hexagonal CuMg₂ (P6₃/mmc, No. 194) | r2SCAN+rVV10 | ΔHf 0.0 eV per atom [measured: CuMg2 (Fddd): formation enthalpy -28.65 kJ/mol (calorimetry)]
antiperovskite Mn3PtN (Pm-3m) | HSE06 (remark: not the ground state) | ΔHf -0.5 eV per atom
hexagonal AlAs₃In₂ (P6₃22, No. 182) | HSE06 | ΔHf -0.1 eV per atom
trigonal SbTe₂Y₃ (P3̄m1, No. 164) | HSE06 (remark: doubtful: it includes the strain energy of another functional's geometry) | ΔHf -1.5 eV per atom
triclinic CuW (P1̄, No. 2) | PET-OMat-S (machine-learned potential) | ΔHf 0.4 eV per atom
SnHg4Se2Te3 (R3m) | LDA (remark: doubtful: it includes the strain energy of another functional's geometry) | ΔHf -0.2 eV per atom
MgAu2ZnIn (P3m1) | optB88-vdW (remark: doubtful: it includes the strain energy of another functional's geometry) | ΔHf -0.3 eV per atom
Hf2TaNbS4Se4 (C2/m) | vdW-DF (remark: doubtful: it includes the strain energy of another functional's geometry) | ΔHf -1.2 eV per atom
hexagonal TeY₂Zn₂ (P6̄m2, No. 187) | HSE06 | ΔHf -0.9 eV per atom
orthorhombic AuPtRuV (Pmmm, No. 47) | SOGGA | ΔHf -0.1 eV per atom
cubic CoCrFeSi (F4̄3m, No. 216) | PBEsol | ΔHf -0.3 eV per atom
tetragonal CSi₅Y₈ (I4̄, No. 82) | optB88-vdW (remark: doubtful: it includes the strain energy of another functional's geometry) | ΔHf -0.7 eV per atom
rhombohedral BGaP₂ (R3m, No. 160) | OFR2 (remark: doubtful: it includes the strain energy of another functional's geometry) | ΔHf -0.2 eV per atom
monoclinic BGa₃NSb₃ (Cm, No. 8) | MACE-MPA-0 (machine-learned potential) (remark: doubtful: it relaxed to a cell whose proportions differ from the given one's by over 8%) | ΔHf 0.1 eV per atom
rhombohedral Ga₂PtSr (R3̄m, No. 166) | r2SCAN+SOC (remark: doubtful: it includes the strain energy of another functional's geometry) | ΔHf -0.7 eV per atom
rhombohedral Cd₃S₂Te₂Zn (R3m, No. 160) | N12 (remark: doubtful: it includes the strain energy of another functional's geometry) | ΔHf -0.4 eV per atom
hexagonal AlAsHNa (P6₃mc, No. 186) | HSE06 | ΔHf -0.5 eV per atom
tetragonal IrNiPtTa (I4̄m2, No. 119) | LDA (remark: doubtful: it includes the strain energy of another functional's geometry) | ΔHf -0.6 eV per atom
Mo4ZrN4 (I4/m) | HSE06 | ΔHf -0.5 eV per atom
orthorhombic Br₅CsMgRb₂ (Immm, No. 71) | mBEEF | ΔHf -2.0 eV per atom
tetragonal AgScTi (P4/nmm, No. 129) | r2SCAN+SOC | ΔHf -0.1 eV per atom
rhombohedral BiGe₂NbO₆ (R3, No. 146) | r²SCAN (remark: doubtful: it includes the strain energy of another functional's geometry) | ΔHf -1.7 eV per atom
Ga3AlN2As2 (R3m) | r2SCAN+rVV10 | ΔHf -0.3 eV per atom
monoclinic NbO₄Rb₄ (C2/m, No. 12) | MACE-MPA-0 (machine-learned potential) | ΔHf -1.7 eV per atom
monoclinic Ba₅SSeTe₃ (Cm, No. 8) | SevenNet-0 (machine-learned potential) | ΔHf -1.9 eV per atom
orthorhombic LuN₂Sc (Cmmm, No. 65) | r²SCAN | ΔHf -2.1 eV per atom
cubic CuInZnZr (F4̄3m, No. 216) | PET-MAD-S 1.6 (machine-learned potential) | ΔHf -0.2 eV per atom
tetragonal AlCa₃CdMg (I4/mmm, No. 139) | r2SCAN+SOC | ΔHf -0.2 eV per atom
monoclinic MgO₂Zn (Cm, No. 8) | PBEsol | ΔHf -2.1 eV per atom
rhombohedral SSe₂Sn₄Te (R3m, No. 160) | PET-MAD-S 1.6 (machine-learned potential) | ΔHf -0.4 eV per atom
tetragonal AsCu₂LaSi (I4mm, No. 107) | r2SCAN+SOC | ΔHf -0.7 eV per atom
tetragonal Mo₃Ta₂W (P4/mmm, No. 123) | r²SCAN | ΔHf -0.2 eV per atom